DFT results

Bi2SbTe3 [P-3m1]
functional: GGA-PBEsol
lowest optical phonon at the zone centre (negative if imaginary): 56.59 cm⁻¹

Cd3HgSe2Te2 [Pmm2], -2% biaxial strain in the (001) plane
functional: SCAN
calculated band gap: 0.29 eV

Mo2SbTe3 [P3m1]
functional: PBE+D3(BJ)
density: 8.708 g/cm³
mean distance to the nearest neighbour: 2.815 Å
lattice constant a: 3.357 Å
lattice constant c: 27.22 Å
mean distance from the Mo site to its first shell of neighbours: 2.750 Å

ordered InP0.5As0.5 [P-4m2], +2.4% biaxial strain in the (001) plane
functional: GFN1-xTB (tight binding)
remark: without LO-TO splitting
top optical phonon: 319 cm-1

VNbTi2O8 [Cm], +2% biaxial strain in the (001) plane, other dimensions held
functional: GGA-PBEsol
mean distance to the nearest neighbour: 1.883 Å
shortest distance from Ti to its first shell of neighbours: 1.849 Å
longest distance from Ti to its first shell of neighbours: 2.182 Å

ordered W0.25Mo0.75 [C2/m], -1.5% biaxial strain in the (010) plane, other dimensions held
functional: r²SCAN
density of states within about 0.2 eV of the Fermi level: 0.511 states/eV per atom
energy relative to the unstrained cell: 15.61 meV/atom
mean in-plane stress, positive in tension: -10.56 GPa

FeNiMn4O8 [P1]
functional: PBE+U
lattice constant a: 5.981 Å
lattice constant b: 6.045 Å
lattice constant c: 6.049 Å

Ga2BAs3 [P3m1]
functional: MACE-MPA-0 (machine-learned potential)
remark: without LO-TO splitting
top optical phonon: 420 cm-1

GaInO3 [R32]
functional: LDA
calculated band gap: 1.28 eV
measured: GaInO3 (β-Ga2O3 type, C2/m): band gap = 3.3 eV (approximate)

CdCl2 [R-3m], +3% biaxial strain in the (0001) plane
functional: LDA
volume: 23.9 Å³/atom
measured: unstrained CdCl2 (R-3m): volume = 24.94 Å³/atom (diffraction)

Sn2Ni3Au2 [C2/m]
functional: PET-OMat-S (machine-learned potential)
remark: without LO-TO splitting
top optical phonon: 227 cm-1

Bi4Te3SSe2 [Pm], -2% uniaxial strain along [001]
functional: HSE06@PBE
calculated band gap: 0.82 eV

o-HfO2 [Pca2_1], +2% uniaxial strain along [100]
functional: GGA-PBEsol
hole mass (harmonic mean over directions): 2.119 m_e
energy relative to the unstrained cell: 4.207 meV/atom
uniaxial stress, positive in tension: 6.340 GPa

rhombohedral Bi, -0.75% biaxial strain in the (0001) plane
functional: GGA-PBEsol
volume: 34.1 Å³/atom
measured: unstrained Bi (R-3m): volume = 35.38 Å³/atom (diffraction)

VCo2Ge [Fm-3m]
functional: GGA-PBE
remark: without LO-TO splitting
top optical phonon: 233 cm-1

Hf3CN2 [C2/m], -3% biaxial strain in the (001) plane
functional: PET-MAD-S 1.6 (machine-learned potential)
energy relative to the unstrained cell: 39.12 meV/atom
mean in-plane stress, positive in tension: -18.75 GPa

ordered Mg0.5Hg0.5I2 [P-4m2], +1.5% biaxial strain in the (001) plane, other dimensions held
functional: optB88-vdW
calculated band gap: 1.80 eV

spinel Cr2ZnSe4, -2.4% uniaxial strain along [111]
functional: GGA-PBE
net moment: 0.85 μB/atom
measured: unstrained Cr2ZnSe4 (spinel, Fd-3m): saturation moment per atom = 0.8571 μB (2 K, magnetisation)

MgO [Pm-3n]
functional: r²SCAN
volume: 14.4 Å³/atom
measured: MgO (Fm-3m): volume = 9.34 Å³/atom (diffraction)

LiO3Cl [Pnma]
functional: GGA-PBEsol
elastic Debye temperature: 292.5 K

Mg2SiGeO6 [R3]
functional: LAK
mean electron mass: 0.40 m_e

CuAu-ordered GaAlAs2 [P-4m2]
functional: GW (G0W0 from PBE)
calculated band gap: 1.35 eV

ordered Cd0.5Zn0.5Br2, two-dimensional crystal
functional: GGA-PBEsol
ionization energy: 7.26 eV

cubic ZnIn2S4 [Fd-3m]
functional: GGA-PBEsol
hole mass (harmonic mean over directions): 0.913 m_e

Ni2In-type CaH2 [P6_3/mmc]
functional: WC
remark: doubtful: it includes the strain energy of another functional's geometry
energy relative to the Pnma structure: 44.48 meV/atom

brucite-type H2NiO2, at 1 GPa
functional: B3LYP
net moment: 0.40 μB/atom

Mn2B [I4/mcm]
functional: GGA-PBEsol
density: 7.856 g/cm³
mean distance to the nearest neighbour: 2.106 Å
lattice constant a: 5.012 Å
lattice constant c: 4.062 Å
mean distance from the Mn site to its 15 nearest neighbours: 2.442 Å
measured: density = 7.2 g/cm³ (CuAl2 type, directly measured, not X-ray, direct density measurement), a = 5.149, c = 4.209 Å (tetragonal)

rock-salt InAs [Fm-3m], -0.8% biaxial strain in the (111) plane
functional: SCAN
density of states within about 0.2 eV of the Fermi level: 0.532 states/eV per atom
mean Fermi velocity: 8.516 10⁵ m/s
energy relative to the unstrained cell: 1.236 meV/atom
mean in-plane stress, positive in tension: -0.929 GPa

GeSiO4 [P63mc]
functional: HSE06@PBE
calculated band gap: 6.33 eV

ordered Mg0.5Zn0.5GeO3 [R3]
functional: HSE06@PBE
calculated smallest direct gap: 4.983 eV

PdIrGe [P4/nmm]
functional: MS2
density of states within about 0.2 eV of the Fermi level: 0.640 states/eV per atom

ZrGeTe4 [Cmc2_1]
functional: HSE06@PBE
calculated band gap: 0.64 eV
measured: optical gap = 0.5 eV (roughly, an indirect gap, at room temperature, from a Tauc plot, on bulk flakes)